Compound  Space group  Case  Method  Remark  Result  measured
Sn5Ge4Si7  Pm  neutral Sn vacancy (next to 1 Ge, 2 Si and 1 Sn), 32-atom cell  r2SCAN meta-GGA  -  mean outward relaxation of the nearest neighbours around the defect -0.642 Å; maximum host-atom displacement 2.457 Å  -
ZnBe2Se3  Cc  (0 1 0) surface, slab thickness = 11.3 Å  HSE06 hybrid DFT  -  E_surf 0.4 J/m²  -
Ga4ZnMgO8  R3m  -  r2SCAN meta-GGA  -  lattice parameter a 5.878 Å; length of lattice vector c 14.34 Å  -
Ti2HfN  Cmmm  -  DFT (PBEsol)  -  lowest zone-center optical phonon frequency (negative if imaginary) 151.3 1/cm  -
PbBiO2F  P21/m  (010) surface, 7.7 Å film  HISS  doubtful: it includes the strain energy of another functional's geometry  E_surf 0.2 J/m²  -
Al5Ru6W  Cmmm  (0 1 0) surface, slab thickness = 19.0 Å  HSE06 hybrid DFT  -  theoretical energy gap 0.0 eV  -
pyrite-type GeN2  -  (0 0 1) surface, slab thickness = 7.0 Å  r2SCAN meta-GGA  -  E_surf 1.9 J/m²  -
Ni5PdFe4  Pmmm  (1 1 0) surface, slab thickness = 4.1 Å  PBEsol+SOC  -  work function 5.0 eV  -
molybdenum mononitride  P6_3/mmc  Sr dopant on a Mo site (site 1 of 2), substituted fraction x = 1/16  PET-MAD-S 1.6 (machine-learned potential)  -  ΔE_sub 1.5 eV  -
ZnHg2S3  Cmc2_1  (0 1 0) surface, slab thickness = 3.5 Å  r²SCAN+D3(BJ)+SOC  -  EA 4.1 eV  -
β-Cu4Ti  -  -  DFT (PBEsol)  -  E_form -0.1 eV/atom  formation enthalpy -27.65 kJ/mol (calorimetry)
CoHfGe2  P4/nmm  -  r²SCAN+rVV10  -  DOS within ~0.2 eV of E_F 0.427 states/eV per atom  -
Ir7V  Fm-3m  neutral interstitial O atom, simulation box of 32 atoms  r2SCAN meta-GGA  -  maximum host-atom displacement 0.278 Å  -
Cs2Te3  Immm  (100) surface, 6.6 Å film  r2SCAN meta-GGA  -  work function 3.8 eV  -
PdSrTe  P-6m2  -  optB88-vdW  -  DOS within ~0.4 eV of E_F 0.174 states/eV per atom  -
Sc2BaO4  I4_1/amd  Pb dopant on a Sc site, substituted fraction x = 1/8  OFR2  doubtful  net spin magnetic moment per cell 0.499 μ_B; maximum spin magnetic moment on a single atom 0.101 μ_B  -
HfK2H4F2  Amm2  -  HSE06 hybrid DFT  -  conduction-band effective mass 1.70 m0  -
AuAg5In2  Pbam  -  DFT (PBEsol)  -  DOS within ~0.4 eV of E_F 0.285 states/eV per atom  -
Al4CoTi  -  (010)-oriented slab, around 10 Å in thickness, indices relative to the ordered structure's axes, outermost Al exchanged for Ge  DFT (PBEsol)  -  DOS within ~0.2 eV of E_F 0.598 states/eV per atom  -
nickel molybdate  Cmcm  (1 1 0) surface, slab thickness = 9.4 Å  DFT (PBEsol)  -  magnetization M 0.3 μ_B/atom  -
SrCa4Mg  -  (110) film, about 8 Å thick (on the ordered crystal's own axes)  HSE06 hybrid DFT  -  theoretical energy gap 0.0 eV  -
TlHgCsCl6  P312  -  rev-vdW-DF2  doubtful  harmonic mean of the directional hole effective masses 4.462 m0  -
LaNi4Si  Cmmm  -  r²SCAN+SOC  -  DOS within ~0.4 eV of E_F 0.588 states/eV per atom  -
Al3Pd5  Pbam  Li dopant on an Al site (8-fold site), substituted fraction x = 1/12  MACE-MPA-0 (machine-learned potential)  -  ΔE_sub 0.9 eV  -
PdVTe4  Cm  free-standing 2D crystal, 2 monolayers  HSE03  -  magnetization M 0.2 μ_B/atom  -
IrBa2O4  I4/mmm  Cs dopant on a Ba site, 10% Cs doping  MS1  -  DOS within ~0.4 eV of E_F 0.492 states/eV per atom  -
Sn4RbCsBr10  I422  -  HSE06 hybrid DFT  -  theoretical energy gap 3.2 eV  -
SnIrHf  -  (110)-oriented slab, about 9 Å thick, with platinum in place of the outermost iridium  HISS+SOC  -  theoretical energy gap 0.0 eV  -
Pt14FeTa  P4/mmm  -  DFT-LDA  -  DOS within ~0.4 eV of E_F 1.050 states/eV per atom; spin polarization near the Fermi level -2.10 %; maximum spin magnetic moment on a single atom 3.205 μ_B  -
ReMo3S4Se4  P3m1  I dopant on a Se site (site 3 of 4), substituted fraction x = 1/12  HSE12s  -  DOS within ~0.4 eV of E_F 0.384 states/eV per atom  -
GaInP2  Cm  (0 1 0) surface, slab thickness = 6.0 Å  HSE06 hybrid DFT  -  EA 4.6 eV  -
Au2Ag7  P-62m  (10-10) surface, 6.9 Å film  HSE06 hybrid DFT  -  theoretical energy gap 0.0 eV  -